We ran PET-OMat-S (machine-learned potential) on Cr₂SbTe (P6̄m2) and found that its mean atomic volume is 22 Å3/atom.
When Ga2AlAs2Sb (I-4m2) is calculated with GGA-PBE, the mean atomic volume is 26 Å3/atom.
We ran GGA-PBE on CdMg3ZnO5 (Cm) and found that its mean atomic volume is 13 Å3/atom.
We ran MACE-MPA-0 (machine-learned potential) on BaO₃Te (P2₁/m) and found that its mean atomic volume is 20 Å3/atom. Experiment gives it a volume of 18.76 Å³/atom (diffraction).